With r2SCAN, we obtain for ordered Ta0.5Nb0.5W2Mo (space group P-4m2) a cell length a of 4.516 Å, a lattice parameter c of 6.389 Å, a ρ of 15.31 g/cm³ and an average nearest-neighbour interatomic distance of 2.765 Å.
With HSE06, we obtain for NaCl (space group R3m) (biaxially strained by -3% in the (11-20) plane) a theoretical E_gap of 6.2 eV. Experimentally, unstrained NaCl (Fm-3m) has a band gap of 9.0 eV.
With HSE06, we obtain for ScPt6Ag (space group P4/mmm) a lowest optical phonon frequency at Γ (imaginary shown as negative) of 77.98 1/cm.
Calculations on TiZnAl (space group P63/mmc) (-1% uniaxial strain along [1-100]) with r2SCAN yield a theoretical E_gap of 0.0 eV.
Calculations on PtCuAl6 (space group P4/mmm) with r2SCAN yield a density of states within about 0.2 eV of the Fermi energy of 0.340 states/eV per atom.
With PBEsol, we obtain for BaB2O4 (space group R3c) (+2% uniaxial strain along [0001], other dimensions held) a static dielectric constant κ of 9. When unstrained BaB2O4 (R3c) is measured, the static permittivity is 6.7 (single crystal, in the basal plane, low frequency).
Calculations on Fr4AuBr3 (space group Cmmm) with TASK (remark: doubtful) yield a hole effective mass mh* harmonically averaged over directions of 2.304 mₑ.
Calculations on Ti2RuNi2Ga5 (space group P4/mmm) with PET-OMat-S (machine-learned potential) yield a lowest optical phonon frequency at Γ (imaginary shown as negative) of 63.63 1/cm.
With MACE-MPA-0 (machine-learned potential), we obtain for Ta3FeNi (space group Cmme) an average volume per atom of 15 A^3/atom.
With PET-MAD-S 1.6 (machine-learned potential), we obtain for ZnTiF6 (space group Fm-3m) an average volume per atom of 15 A^3/atom.
With SevenNet-0+D3(BJ) (machine-learned potential), we obtain for C9Cl5N (space group P-1) a ΔHf of 0.2 eV/atom.
With LDA, we obtain for an isolated sheet of ordered CdSe0.5Te0.5 (remark: doubtful) a work function φ of 4.9 eV.
Calculations on AgFe2SbTe4 (space group Aem2) (+2.4% biaxial strain in (001), no Poisson relaxation) with PBEsol yield a magnetization M of 0.0 μB per atom.
Calculations on VPd2Au (space group R-3m) with r2SCAN yield a ΔHf of -0.1 eV/atom.
With LDA, we obtain for Mn6S4SeTe (space group Cm) (lattice fixed to that of Cd6S4SeTe) a maximum local spin moment of 4.755 μ_B.
Calculations on Pb2ScBiSn2O9 (space group Cmmm) with MS2 yield a theoretical E_gap of 2.0 eV.
With MACE-MPA-0 (machine-learned potential), we obtain for V2NiRh (space group Cmcm) (+3% uniaxial strain along [100]) an energy relative to the unstrained structure of 1.354 meV/atom and a uniaxial normal stress (compression negative) of 1.145 GPa.
Calculations on HgPb2SnS4 (space group C2/m) with HSE06 yield a theoretical E_gap of 0.5 eV.
Calculations on CaPt6B2 (space group P6/mmm) (at 4.5 GPa) with r2SCAN yield a volumetric strain of -2.329 %.
Calculations on Mn2RuZnC (space group P4/mmm) with PET-OMat-S (machine-learned potential) (remark: not the ground state) yield a lowest optical phonon frequency at Γ (imaginary shown as negative) of 101.9 1/cm.
Calculations on La3MnAlS7 (space group P63) (no spin) with HSE12 yield a theoretical direct band gap of 0.632 eV.
Calculations on ordered Cs2Cd0.5Zn0.5Sn (space group C2/m) with PBEsol (remark: without LO-TO splitting) yield a maximum zone-center phonon frequency (no LO-TO splitting) of 218 1/cm.
Calculations on CaCu2SiSe3Te (space group Amm2) (Cm ordering, 41% unlike pairs) with PBEsol yield a CBM effective mass of 0.16 mₑ.
Calculations on Fe2NiPd (space group P4/nmm) with PBEsol+DMFT yield a theoretical E_gap of 0.0 eV.
Calculations on ScZn3AlO6 (space group R3m) (biaxially strained by -0.75% in the (11-20) plane) with HSE06 yield an average volume per atom of 11 A^3/atom.
With r2SCAN, we obtain for Mg2TaN3 (space group C2/c) (-1.5% axial strain in the [010] direction) a CBM effective mass of 0.61 mₑ.
With HSE06, we obtain for NiAgAl2 (space group Fm-3m) a ΔHf of -0.3 eV/atom.
With PBEsol, we obtain for AuLi4 (space group I4/m) a bulk modulus K of 31 GPa.
Calculations on YTaO4 (space group Cmc2_1) (+3% axial strain in the [001] direction) with DD-r2SCANH yield a theoretical direct band gap of 5.968 eV. Experiment gives unstrained YTaO4 (C2/c) a band gap of 5.0 eV (transmittance).
With MS-PBEl, we obtain for CsRbPtCl4Br2 (space group I-4m2) a theoretical direct band gap of 1.942 eV.
Calculations on C3H9ClSi (space group P21/m) with DD-r2SCANH yield a theoretical direct band gap of 9.599 eV.
With HSE06, we obtain for PtSi (space group Pnma) (lattice fixed to that of PuSi) a theoretical E_gap of 0.0 eV. In the lab, unstrained PtSi (phase not stated) shows a band gap of 0 eV (metallic, no gap).